Calculated properties

r2SCAN meta-GGA run on InScB2N4 in P3m1, on the lattice of InAlB2N4 finished: median energy of the optical transitions = 7.423 eV
MACE-MPA-0 (machine-learned potential) run on InCu3O6 in Cmmm, #65 finished: volume = 10.9 Å³/atom
r2SCAN meta-GGA run on Mg3La3Pt2Pd in P-62m, -1% biaxial strain in the (0001) plane finished: lattice constant a = 7.626 Å, lattice constant c = 4.188 Å, density = 7.764 g/cm³, mean distance to the nearest neighbour = 2.923 Å, shortest distance from Mg to its first shell of neighbours = 2.759 Å, longest distance from Mg to its first shell of neighbours = 3.478 Å
DFT-LDA run on Ni4PtFeMn4 in P4/m, #83 (remark: without LO-TO splitting) finished: highest zone-center phonon frequency = 299 cm-1
PET-OMAD-S (machine-learned potential) run on Bi10NbTiLa6 in P-31m, #162, -0.5% (0001) biaxial strain finished: energy relative to the unstrained cell = 0.465 meV/atom, mean in-plane stress, positive in tension = -0.527 GPa
HSEsol run on VCr2CdO6 in R3, #146, uniaxially strained by +1% along [11-20] finished: net magnetic moment = 0.70 μB/atom
DFT (PBEsol) run on RuCa2O4 in Cmce, #64, at a pressure of 8 GPa finished: net magnetic moment = 0.14 μB/atom
GAM run on RuPt2AgIr4 in R-3m finished: net magnetic moment = 0.61 μB/atom
AM05 run on W3CrC2N2 in P3m1, #156 (remark: doubtful: it includes the strain energy of another functional's geometry) finished: formation energy = -0.36 eV/atom
r2SCAN meta-GGA run on AlCo2Mn in P4/mmm, #123 finished: volume = 11.4 Å³/atom
optB86b-vdW run on TaSe2 in Fmm2, #42 finished: calculated band gap = 0.00 eV; vs observed: TaSe2 (P63/mmc): band gap = 0 eV (a metal, no gap)
HSE06 hybrid DFT run on Hg3KRb2Sb2 in R-3m, #166 finished: calculated band gap = 0.00 eV
r2SCAN meta-GGA run on GdBaS2 in R-3m, #166, -2.4% (0001) biaxial strain finished: net magnetic moment = 1.77 μB/atom
PET-OMAD-S (machine-learned potential) run on SnZnPb2Te4 in R3m, #160 finished: bulk modulus = 44 GPa
MN12-L run on cinnabar HgTe, uniaxially strained by -3.6% along [0001] finished: calculated band gap = 0.94 eV; vs observed: unstrained HgTe (F-43m): band gap = 0 eV (a semimetal, at an unstated temperature)
HSE06 hybrid DFT run on CuBi2S4 in C2/m finished: formation energy = -0.23 eV/atom
DFT (PBEsol) run on PbCaBa in Pnma, #62, at a pressure of 1 GPa finished: volume = 36.4 Å³/atom
MACE-MPA-0 (machine-learned potential) run on Mn2Pd4InAs in R-3m finished: volume = 16.0 Å³/atom
MACE-MPA-0+D3(BJ) (machine-learned potential) run on Ba2Ca2Zn2AsPBi2 in Cm, #8 finished: lowest optical phonon at the zone centre (negative if imaginary) = 44.64 cm⁻¹
r2SCAN+D3(BJ) run on U2Cs2O7 in C2/m, #12, +0.75% (001) biaxial strain finished: volume = 19.7 Å³/atom
MS-B86bl run on Co4IrTi in F-43m, #216, uniaxially strained by +2.4% along [001] (remark: doubtful) finished: density of states within about 0.2 eV of the Fermi level = 0.909 states/eV per atom, spin polarisation near the Fermi level = -48.45 %, largest spin moment on one atom = 1.658 μB
mBEEF run on C15 TaCo2 in Fd-3m finished: net magnetic moment = 0.95 μB/atom
LAK run on W2IrPt in Pmmm (remark: doubtful: it includes the strain energy of another functional's geometry) finished: formation energy = -0.21 eV/atom
r2SCAN meta-GGA run on La2Hf2O5Se2 in I4/mmm, -0.75% biaxial strain in the (001) plane finished: strain normal to the (001) plane = 0.920 %